U2N2Te (I4/mmm): calculated and measured properties

### Lattice constant c
| source | value | notes |
|---|---|---|
| experiment | 12.561 Å | - |
| experiment | 12.58 Å | diffraction |
| DFT-PBEsol | 12.37 Å | calculated |